DFT results

According to optB86b-vdW, ScTiCo2 intermetallic in P4/mmm has a DOS within ~0.2 eV of EF of 0.784 states/eV per atom, an average vF of 2.957 10⁵ m/s, a spin polarization near the Fermi level of 7.56 % and a maximum site-projected spin moment of 0.570 μB.
According to DFT-r2SCAN, trirutile VTa2O6 (-1% biaxial strain in the (100) plane) (remark: not the ground state) has a maximum site-projected spin moment of 2.430 μB, a strain energy of 2.015 meV per atom and an average in-plane normal stress (+ tensile, − compressive) of -2.639 GPa.
According to rVV10, C2I4O2Pt2 in C2/c (+0.8% biaxial strain in the (010) plane) has a volume per atom of 28.4 Å³ per atom.
According to PET-OMat-S+D3(BJ) (machine-learned potential), Li3SeH in Pm-3m (-0.5% biaxial strain in the (111) plane) has a volume per atom of 11.1 Å³ per atom.
According to PBEsol+D3(BJ), Ag2BiSbS2Cl4 in Amm2 has an electron effective mass of 0.36 m_0.
According to DFT-PBEsol, FeCo9Pd2 in P3m1 (on the lattice of FeCo9Ni2) has an elastic stiffness constant C13 of 185.7 GPa, an elastic stiffness constant C33 of 543.6 GPa, an elastic stiffness constant C44 of 98.55 GPa, a maximum site-projected spin moment of 2.332 μB, a ν_VRH of 0.324 and a polycrystalline longitudinal sound velocity of 6.822 km s⁻¹.
At the r2SCAN+D3(BJ) level, C3H12AlN in R3m (+3.6% biaxial strain in the (11-20) plane, other dimensions held) shows a strain energy of 1.211 meV per atom and an average in-plane normal stress (+ tensile, − compressive) of 0.495 GPa.
According to DFT-HSE06, V2Re2Mo3 intermetallic in C2/m (remark: doubtful: it includes the strain energy of another functional's geometry) has a formation energy per atom of -0.22 eV per atom.
At the DFT-PBEsol level, CoGaB2O6 in R-3 (spins alternating (0001) planes) shows a volume per atom of 8.2 Å³ per atom.
At the PET-MAD-S 1.6 (machine-learned potential) level, Sr6Pt2Au intermetallic in P-31m (+2.4% biaxial strain in the (0001) plane) shows a volume per atom of 40.1 Å³ per atom.
According to DFT-r2SCAN, AgCoCu2Al6 intermetallic in P3m1 has a formation energy per atom of -0.24 eV per atom.
According to DD-PBE0, palmierite-type V2Sr3O8 (+1.5% uniaxial strain along [1-100]) has a theoretical band-gap energy of 6.08 eV. Experimentally, unstrained V2Sr3O8 (R-3m) has a band gap of 3.45 eV (powder, 295 K, UV-visible diffuse reflectance).
According to TASK, NbV2Si (niobium vanadium silicide) in Ama2 (+1% biaxial strain in the (100) plane) has a DOS within ~0.2 eV of EF of 1.287 states/eV per atom.
At the DFT-HSE06 level, Zr4N5 (zirconium nitride) in C2/m shows a formation energy per atom of -1.73 eV per atom.
According to PET-OMat-S (machine-learned potential), Sr2CuGa intermetallic in R3m has a volume per atom of 33.6 Å³ per atom.
At the DFT-r2SCAN level, RhPdAs (rhodium palladium arsenide) in P-62m (-1% uniaxial strain along [0001]) shows a lattice parameter along the a axis of 6.470 Å, a unit cell dimension c of 3.685 Å, a density ρ of 10.60 g/cc, a mean nearest-neighbour (NN) spacing of 2.474 Å, a smallest first-neighbour distance of arsenic of 2.411 Å and a d_max from As to its first coordination shell of 2.708 Å.
According to MACE-MPA-0 (machine-learned potential), W5V3 intermetallic in Cmmm has a Voigt–Reuss–Hill shear modulus of 95.96 GPa, a VRH-averaged elastic modulus E of 261.3 GPa, a ν_VRH of 0.361, a polycrystalline longitudinal sound velocity of 5.483 km s⁻¹, an aggregate shear-wave velocity VS of 2.555 km s⁻¹ and a θD^el of 346.3 K.
At the DFT-PBEsol level, a sheet of Sn4Se3Te (+1.5% biaxial strain in its plane) shows an electron effective mass of 0.12 m_0.
At the DFT (LDA) level, UFeSe3 in Cmcm shows a magnetic moment of 0.40 Bohr magnetons per atom.
At the rVV10 level, Pt4ZrSe8Te2 in P3m1 shows a DOS within ~0.4 eV of EF of 0.315 states/eV per atom, a Voigt–Reuss–Hill shear modulus of 26.87 GPa, a VRH-averaged elastic modulus E of 67.77 GPa, an elastic stiffness constant C11 of 132.4 GPa, an elastic stiffness constant C12 of 42.04 GPa and an elastic stiffness constant C13 of 28.51 GPa.
According to OFR2, Hf2Si (hafnium silicide) in I4/mcm has a DOS within ~0.2 eV of EF of 0.398 states/eV per atom.
According to HISS, LaPd3B (lanthanum palladium boride) in Pm-3m has a DOS within ~0.2 eV of EF of 0.618 states/eV per atom.
According to SCAN, CdAuP (cadmium gold phosphide) in P63/mmc has a DOS within ~0.2 eV of EF of 0.270 states/eV per atom.
At the DFT-r2SCAN level, AgSnTlS3 (silver tin thallium sulfide) in Cmcm (+1.6% biaxial strain in the (001) plane) shows a median optical transition energy E_med of 3.632 eV, a strain energy of 1.882 meV per atom and an average in-plane normal stress (+ tensile, − compressive) of 0.826 GPa.